First-principles data

| formula | space group | system | method | remark | result | measured |
|---|---|---|---|---|---|---|
| orthorhombic InO7SbY2 | Ama2 | - | PBEsol | without LO-TO splitting | maximum zone-center phonon frequency (no LO-TO splitting) 780 cm-1 | - |
| cubic C4NbV3 | Pm-3m | - | r2SCAN-L | - | average volume per atom 9.7 Å3/atom | - |
| hexagonal AsCuSr | P-6m2 | - | r²SCAN | - | theoretical band gap Eg 0.00 eV | - |
| orthorhombic Cd2MgSe2Te | Imm2 | - | PBEsol | - | lowest zone-centre optic mode frequency (negative when imaginary) 41.72 cm-1 | - |
| monoclinic La2MgO6Ti | C2/m | uniaxially strained by -1.2% along [001] | CHGNet 0.3.0+D3(BJ) (machine-learned potential) | - | average volume per atom 12.1 Å3/atom | unstrained La2MgO6Ti (P21/c): volume = 12.10 Å³/atom (diffraction) |
| monoclinic BiIn2SbTe6 | Cm | - | r2SCAN+D3(BJ) | - | DOS near EF (about ±0.2 eV) 0.084 states/eV per atom | - |
| Rh3CuGa2 | P-3m1 | - | PBEsol | - | DOS near EF (about ±0.2 eV) 0.509 states/eV per atom; Voigt–Reuss–Hill shear modulus 86.96 GPa; Hill-averaged Young's modulus 230.3 GPa; single-crystal elastic constant C11 354.3 GPa; single-crystal elastic constant C12 167.0 GPa; single-crystal elastic constant C13 138.6 GPa | - |
| rhombohedral Al2As4PSb3 | R3m | - | r²SCAN | - | ΔHf -0.07 eV per atom | - |
| tetragonal Hg3MgS4 | I-42m | - | PET-OMat-S+D3(BJ) (machine-learned potential) | without LO-TO splitting | maximum zone-center phonon frequency (no LO-TO splitting) 347 cm-1 | - |
| rhombohedral AsMg2Pd3 | R-3m | - | MS-PBEl | - | average volume per atom 16.5 Å3/atom | - |
| Rb2TeO3 | P321 | - | r2SCAN+D3(BJ) | without LO-TO splitting | maximum zone-center phonon frequency (no LO-TO splitting) 773 cm-1 | - |
| MoNi3Zn2 | P4/mmm | - | LDA | - | DOS near EF (about ±0.2 eV) 0.603 states/eV per atom | - |
| tetragonal AuNiTi2 | P4mm | - | PBEsol | - | DOS near EF (about ±0.2 eV) 0.763 states/eV per atom; avg. Fermi velocity vF 2.883 10⁵ m/s; Voigt–Reuss–Hill shear modulus 65.80 GPa; Hill-averaged Young's modulus 173.8 GPa; single-crystal elastic constant C11 209.7 GPa; single-crystal elastic constant C12 135.2 GPa | - |
| cubic GeRu2Ti | Fm-3m | shear strain of +3.6% between the [110] and [001] directions | r²SCAN | - | theoretical band gap Eg 0.00 eV | - |
| orthorhombic Ag3CaGa2 | Cmmm | biaxially strained by +2% in the (001) plane | rev-vdW-DF2 | - | DOS near EF (about ±0.2 eV) 0.369 states/eV per atom; average of the two in-plane principal stresses (tension taken as positive) 2.175 GPa | - |
| rhombohedral GaIn2N5Y2 | R-3m | - | r²SCAN | - | hole effective mass mh* harmonically averaged over directions 0.676 m_0 | - |
| tetragonal Fe2MoRh | I4/mmm | - | MACE-MPA-0 (machine-learned potential) | without LO-TO splitting | maximum zone-center phonon frequency (no LO-TO splitting) 195 cm-1 | - |
| tetragonal COZr2 | P4/mmm | - | HSE06 | without LO-TO splitting | maximum zone-center phonon frequency (no LO-TO splitting) 543 cm-1 | - |
| monoclinic Se6TeZr2 | C2/m | - | vdW-DF-cx | - | electron effective mass 0.45 m_0 | - |
| PtAu2Zn | P4mm | - | PBEsol | - | DOS near EF (about ±0.2 eV) 0.293 states/eV per atom; avg. Fermi velocity vF 9.905 10⁵ m/s; Voigt–Reuss–Hill shear modulus 39.77 GPa; Hill-averaged Young's modulus 111.2 GPa; single-crystal elastic constant C11 254.6 GPa; single-crystal elastic constant C12 132.4 GPa | - |
| tetragonal GaHfPt6 | P4/mmm | - | PBEsol | - | incompressibility 249 GPa | - |
| Ba2MgS2I2 | I4/mmm | - | PBEsol | - | Δn (ne − no) 0.028 | - |
| hexagonal scandium monoselenide | P-6m2 | - | SevenNet-0 (machine-learned potential) | - | energy difference ΔE with respect to the P63/mmc phase 59.96 meV/atom | - |
| chalcopyrite ZnGeAs2 | I-42d | +2.4% biaxial strain in the (001) plane | r²SCAN | - | strain along the (001) plane normal -2.232 % | - |